Calculated properties

crystal	space group	case	theory	remark	result	lab value
Mg$_{2}$Ag$_{2}$Ga$_{2}$Se$_{3}$S$_{3}$	No. 1	-	DFT-HSE06	-	density 4.281 g/cm³; mean distance to the nearest neighbour 2.384 Å; lattice constant a 7.040 Å; lattice constant b 7.051 Å; lattice constant c 7.122 Å; mean distance from Se to its 4 nearest neighbours 2.550 Å	-
Mg$_{3}$Hf$_{3}$Ir$_{3}$InGa$_{2}$	No. 44	-	DFT-HSE06	-	density 11.95 g/cm³; mean distance to the nearest neighbour 2.744 Å; lattice constant a 4.549 Å; lattice constant b 13.64 Å; lattice constant c 6.445 Å; mean distance from In to its 8 nearest neighbours 2.847 Å	-
La$_{2}$Sc$_{2}$AlN$_{5}$	No. 160	-	DFT-r2SCAN	-	density 5.776 g/cm³; mean distance to the nearest neighbour 2.335 Å; lattice constant a 3.340 Å; lattice constant c 41.49 Å; mean distance from the La site to its 6 nearest neighbours 2.533 Å	-
Ag3SbSe3	R3c	-	DFT-HSE06	-	density 6.230 g/cm³; mean distance to the nearest neighbour 2.574 Å; lattice constant a 11.62 Å; lattice constant c 9.337 Å; mean distance from the Se site to its 4 nearest neighbours 2.646 Å	-
Ca$_{2}$BeSbBi	No. 36	-	DFT-r2SCAN	-	density 5.093 g/cm³; mean distance to the nearest neighbour 2.837 Å; lattice constant a 4.485 Å; lattice constant b 16.89 Å; lattice constant c 7.228 Å; mean distance from the Be site to its 4 nearest neighbours 2.678 Å	-
Na$_{2}$POF$_{5}$	No. 44	-	DFT-PBEsol	-	density 2.339 g/cm³; mean distance to the nearest neighbour 1.771 Å; lattice constant b 7.205 Å; mean distance from the Na site to its first shell of neighbours 2.217 Å	-
Ru$_{5}$CoAl$_{6}$	No. 123	-	DFT-r2SCAN	-	density 7.744 g/cm³; mean distance to the nearest neighbour 2.559 Å; lattice constant a 2.962 Å; lattice constant c 17.75 Å; mean distance from the Co site to its 14 nearest neighbours 2.696 Å	-
Ba$_{3}$CoN$_{2}$O	No. 123	-	DFT-r2SCAN	-	density 5.609 g/cm³; mean distance to the nearest neighbour 2.311 Å; lattice constant a 4.062 Å; lattice constant c 9.241 Å; mean distance from the Co site to its 2 nearest neighbours 1.769 Å	-
AgZn$_{2}$AlS$_{3}$O	No. 8	-	DFT-r2SCAN	-	density 4.352 g/cm³; mean distance to the nearest neighbour 2.096 Å; lattice constant a 7.659 Å; lattice constant b 7.504 Å; lattice constant c 6.182 Å; β of the conventional cell 125.8 °	-
NdOF	No. 129	-	DFT-PBEsol	-	density 7.794 g/cm³; mean distance to the nearest neighbour 2.325 Å; lattice constant a 3.507 Å; lattice constant c 6.209 Å; mean distance from the Nd site to its 9 nearest neighbours 2.463 Å	NdOF (phase not stated): density 6.69 g/cm³
Y2Sc2AlN5	Immm	-	DFT-HSE06	-	density 4.973 g/cm³; mean distance to the nearest neighbour 2.226 Å; lattice constant a 3.233 Å; lattice constant b 4.650 Å; lattice constant c 16.20 Å; mean distance from the Al site to its 6 nearest neighbours 2.243 Å	-
ScInSe$_{2}$	No. 160	-	DFT-HSE06	-	density 5.141 g/cm³; mean distance to the nearest neighbour 2.852 Å; lattice constant a 3.899 Å; lattice constant c 23.38 Å; mean distance from the Sc site to its 6 nearest neighbours 2.719 Å	-
Cu$_{2}$ZnGeSe$_{3}$Te	No. 8	-	DFT-r2SCAN	-	density 5.665 g/cm³; mean distance to the nearest neighbour 2.429 Å; lattice constant a 8.085 Å; lattice constant b 8.019 Å; lattice constant c 6.960 Å; β of the conventional cell 125.1 °	-
YScV2O8	I-4	-	DFT-r2SCAN	-	density 4.513 g/cm³; mean distance to the nearest neighbour 1.821 Å; lattice constant a 4.951 Å; lattice constant c 10.92 Å; mean distance from Sc to its 8 nearest neighbours 2.263 Å; mean distance from Y to its 8 nearest neighbours 2.340 Å	-
PrNiSi2	Amm2	-	DFT-PBEsol	-	density 5.492 g/cm³; mean distance to the nearest neighbour 2.389 Å; lattice constant a 4.114 Å; lattice constant b 5.824 Å; lattice constant c 6.456 Å; mean distance from the Si site to its first shell of neighbours 2.181 Å	-
Ba$_{3}$Pb$_{2}$SnS$_{6}$	No. 5	-	DFT-HSE06	-	density 5.241 g/cm³; mean distance to the nearest neighbour 2.877 Å; lattice constant a 7.606 Å; lattice constant b 13.28 Å; lattice constant c 7.558 Å; β of the conventional cell 109.2 °	-
CaAu2Si2	I4/mmm	-	DFT-r2SCAN	-	density 8.636 g/cm³; mean distance to the nearest neighbour 2.601 Å; lattice constant a 4.331 Å; lattice constant c 10.05 Å; mean distance from the Au site to its 4 nearest neighbours 2.555 Å	a = 4.32, c = 10.02 Å (diffraction)
BaMnSb	No. 129	-	DFT-PBEsol	not the ground state	density 6.172 g/cm³; mean distance to the nearest neighbour 2.974 Å; lattice constant a 4.709 Å; lattice constant c 7.621 Å; mean distance from the Sb site to its 4 nearest neighbours 2.760 Å	-
TaNbAl$_{4}$	No. 216	-	DFT-r2SCAN	-	density 6.752 g/cm³; mean distance to the nearest neighbour 2.695 Å; lattice constant a 7.215 Å; mean distance from the Ta site to its 16 nearest neighbours 3.024 Å	-
HgNi	No. 221	-2.25% isotropic strain within the (001) plane	DFT-r2SCAN	-	density 14.31 g/cm³; mean distance to the nearest neighbour 2.696 Å; shortest distance from Hg to its first shell of neighbours 2.696 Å; longest distance from Hg to its first shell of neighbours 2.696 Å; strain normal to the (001) plane 4.628 %	unstrained HgNi (AuCu (L1_0) type, P4/mmm): density 15.4 g/cm³ (X-ray density, X-ray diffraction)
BeZn4S2Se3	R3m	-	DFT-HSE06	-	density 4.582 g/cm³; mean distance to the nearest neighbour 2.344 Å; lattice constant a 3.877 Å; lattice constant c 47.75 Å; mean distance from the Be site to its 4 nearest neighbours 2.287 Å	-
SnO$_{2}$	No. 9	-	DFT-r2SCAN	-	density 3.735 g/cm³; mean distance to the nearest neighbour 1.936 Å; lattice constant a 5.662 Å; lattice constant b 9.976 Å; lattice constant c 9.490 Å; β of the conventional cell 90.78 °	SnO2 (cassiterite, P42/mnm): density 6.95 g/cm³ (single crystal)
CdIn$_{2}$PbO$_{6}$	No. 146	-	DFT-r2SCAN	-	density 8.046 g/cm³; mean distance to the nearest neighbour 2.147 Å; lattice constant a 5.598 Å; lattice constant c 14.72 Å; mean distance from the In site to its 6 nearest neighbours 2.191 Å	-
TiNbPt6	P4/mmm	-	DFT-r2SCAN	-	density 17.69 g/cm³; mean distance to the nearest neighbour 2.784 Å; lattice constant a 3.947 Å; lattice constant c 7.903 Å; mean distance from the Pt site to its 12 nearest neighbours 2.792 Å	-
BaMn$_{2}$Sb$_{2}$O	No. 123	-	DFT-PBEsol	-	density 6.605 g/cm³; mean distance to the nearest neighbour 2.500 Å; lattice constant a 3.964 Å; lattice constant c 8.109 Å; mean distance from the Sb site to its 4 nearest neighbours 2.768 Å	-
TiZrMoSi$_{6}$	No. 3	-	DFT-r2SCAN	-	density 5.108 g/cm³; mean distance to the nearest neighbour 2.554 Å; lattice constant a 4.768 Å; lattice constant b 6.592 Å; lattice constant c 4.783 Å; β of the conventional cell 119.2 °	-
PrAgGa$_{2}$Al	No. 119	-	DFT-PBEsol	-	density 7.143 g/cm³; mean distance to the nearest neighbour 2.653 Å; lattice constant a 4.181 Å; lattice constant c 11.04 Å; mean distance from the Pr site to its 16 nearest neighbours 3.330 Å	-
cubic KTaO$_{3}$	-	+1% axial strain in the [110] direction	DFT-r2SCAN	-	density 6.942 g/cm³; mean distance to the nearest neighbour 2.163 Å; shortest distance from O to its first shell of neighbours 1.996 Å; longest distance from O to its first shell of neighbours 2.004 Å; mean transverse strain -0.256 %	unstrained KTaO3 (cubic, Pm-3m): density 7.015 g/cm³ (single crystal)
W$_{3}$VC$_{4}$	No. 35	-	DFT-r2SCAN	-	density 13.33 g/cm³; mean distance to the nearest neighbour 2.174 Å; lattice constant a 5.592 Å; lattice constant b 5.779 Å; lattice constant c 5.016 Å; mean distance from the V site to its 6 nearest neighbours 2.172 Å	-
Au$_{2}$TlBiCl$_{6}$	No. 148	-	DFT-PBEsol	-	density 5.548 g/cm³; mean distance to the nearest neighbour 2.518 Å; lattice constant a 7.054 Å; lattice constant c 21.25 Å; mean distance from Au to its 6 nearest neighbours 3.141 Å	-
Cd$_{2}$Be$_{3}$S$_{3}$Se$_{2}$	No. 160	-	DFT-HSE06	-	density 4.312 g/cm³; mean distance to the nearest neighbour 2.241 Å; lattice constant a 3.742 Å; lattice constant c 48.20 Å; mean distance from the Be site to its 4 nearest neighbours 2.225 Å	-
Hf$_{2}$FePd$_{9}$	No. 164	-	DFT-r2SCAN	not the ground state	density 12.35 g/cm³; mean distance to the nearest neighbour 2.772 Å; lattice constant a 5.584 Å; lattice constant c 6.825 Å; mean distance from Fe to its 12 nearest neighbours 2.779 Å; mean distance from Hf to its 12 nearest neighbours 2.796 Å	-